DFT results

| Crystal | Symmetry | Case | Theory | Remark | Result | measured |
|---|---|---|---|---|---|---|
| HgO | P3$_2$21, No. 154 | +1.5% biaxial strain in (0001), no Poisson relaxation | LDA | - | calculated smallest direct gap 1.315 eV | - |
| Ge2N2O | Cmc21 | -3% biaxial strain in the (010) plane | AM05 | doubtful | hole mass (harmonic mean over directions) 1.496 m_e | - |
| AlMo$_4$S$_8$ | F-43m, No. 216 | (001) biaxial strain, ε = -1.5% | GGA-PBEsol | - | density 4.997 g/cm³; mean distance to the nearest neighbour 2.303 Å; shortest distance from Al to its first shell of neighbours 2.256 Å; longest distance from Al to its first shell of neighbours 2.256 Å; strain normal to the (001) plane 1.356 % | - |
| rock-salt CaS | Fm-3m | - | GGA-PBEsol | - | lattice constant a 5.639 Å; density 2.672 g/cm³; mean distance to the nearest neighbour 2.819 Å | a = 5.689 Å (powder, X-ray diffraction), density = 2.56 g/cm³ (oldhamite) |
| cubic CsO$_4$Cl | - | +3.6% biaxial strain in (111), no Poisson relaxation | HSE06@PBE | - | calculated smallest direct gap 7.019 eV | - |
| Pd$_6$GeSi$_2$ | P-6, No. 174 | - | PET-MAD-S 1.6 (machine-learned potential) | - | volume 14.4 Å³/atom | - |
| anti-CdCl2-type Cs$_2$O | - | (0001) biaxial strain, ε = -1.2% | LDA | - | volume 30.2 Å³/atom | unstrained Cs2O (R-3m): volume = 33.10 Å³/atom (diffraction) |
| Tc$_2$ThSi$_2$ | I4/mmm, No. 139 | (001) biaxial strain, ε = +1.6% | optB86b-vdW | doubtful | energy relative to the unstrained cell 2.489 meV/atom | - |
| PdGe | P6$_3$/mmc, No. 194 | starting from the wurtzite structure | GGA-PBE | - | density 7.191 g/cm³; mean distance to the nearest neighbour 2.512 Å; lattice constant a 4.359 Å; lattice constant c 5.025 Å; shortest distance from Pd to another atom 2.512 Å | - |
| Sn5SbAs6 | Cm | +0.5% biaxial strain in the (100) plane | vdW-DF-cx | - | density of states within about 0.4 eV of the Fermi level 0.396 states/eV per atom | - |
| MoWCr$_2$N$_4$ | Pmm2, No. 25 | (001) biaxial strain, ε = +0.75% | GGA-PBE | - | net magnetic moment 0.33 μB/atom | - |
| RhAl$_2$ | P4/mmm, No. 123 | - | GGA-PBE | - | calculated band gap 0.00 eV | - |